formula & space group & system & theory & result & measured \\
\hline
LiHfAu₄ & C2/m, No. 12 & - & r²SCAN & product of λ and the phonons' mean square energy in r2SCAN 63 meV²; logarithmic mean energy of the phonons that couple in r2SCAN 9.1 meV & - \\
Pa₂Co₆B & Fm3̄m, No. 225 & - & r²SCAN & width of the hyperbolic range of photon energy 0.00 eV; chroma C* 2; lightness L* 77.5; redness a* 2; yellowness b* -2; least plasma energy over polarisations 2.99 eV & - \\
YPd₂O₄ & I4₁/a, No. 88 & - & r2SCAN, with independent particles & film's extinction coefficient k at 193 nm 0.99; film's refractive index n at 193 nm 1.87; thickness for an optical density of 3 at 193 nm 108 nm & - \\
LuSbO₄ & P2₁/c, No. 14 & - & HSE06 & net magnetic moment 0.0 μB per atom & - \\
BeCdSi₂As₄ & I4̄, No. 82 & - & r²SCAN & lattice thermal conductivity along a at 300 K by the Boltzmann equation in r2SCAN 17.76 W/(m K); lattice thermal conductivity along b at 300 K by the Boltzmann equation in r2SCAN 17.76 W/(m K); lattice thermal conductivity along c at 300 K by the Boltzmann equation in r2SCAN 14.47 W/(m K); free path beyond which half of the heat is carried at 300 K by the Boltzmann equation in r2SCAN 296.3 nm; mean lattice thermal conductivity with one isotope of each element at 300 K by the Boltzmann equation in r2SCAN 17.09 W/(m K); share of the heat-carrying phonons' scattering that is by four-phonon collisions at 300 K by the Boltzmann equation in r2SCAN 8.7 % & - \\
CaAg₂Zn₃ & P6/mmm, No. 191 & - & r²SCAN & resistivity at 300 K of a square wire 8 nm wide in r2SCAN 17.2 μΩ cm & - \\
NaSbTe₂ & R3̄m, No. 166 & - & HSE06+D3 & theoretical band gap 1.2 eV & NaSbTe2 (alloy, Fm-3m): band gap = 0.47 eV \\
AgAlSeS(010) surface & Cc, No. 9 & - & r2SCAN+rVV10 & surface energy 0.6 J/m² & - \\
Mn2CoAl2B2 & Cmmm & (061) surface & r²SCAN & surface energy 2.0 J/m² & - \\
Zr₄TlC₃ & P6₃/mmc, No. 194 & - & Ziman's formula (on r2SCAN's electron-phonon coupling, with PBEsol's spin-orbit correction) & rise of the phonon-limited resistivity with temperature at 300 K in r2SCAN, with any correction for spin-orbit coupling 0.407 % per K & - \\
Bi4Te3S3 & R3m & - & strained cells' levels (r2SCAN, without spin-orbit coupling) & electrons' deformation potential 4.5 eV & - \\
lead bismuth niobate (PbBi₂Nb₂O₉) & Cmc2₁, No. 36 & gap: HSE06, wavelength: 248, thickness: 500 & r²SCAN & theoretical Kane energy of the transition across the least direct gap 0.07 eV & - \\
AgZn₂GaO₄ & I4̄2m, No. 121 & - & HSE06 & theoretical least direct gap 1.94 eV & - \\
ZnSbAs & R3m, No. 160 & - & r2SCAN, for the best-conducting or the mean polarisation & energy of the lowest plasmon for the best-conducting or the mean polarisation 16.28 eV & - \\
MgTi₅O₁₁ & Pnma, No. 62 & - & HSE06 & theoretical band gap 4.2 eV & - \\
BaSi4O9 & P-6c2 & - & r²SCAN & density 3.80 g/cm³; energy above competing phases 9 meV/atom; cohesive energy 6.41 eV/atom & - \\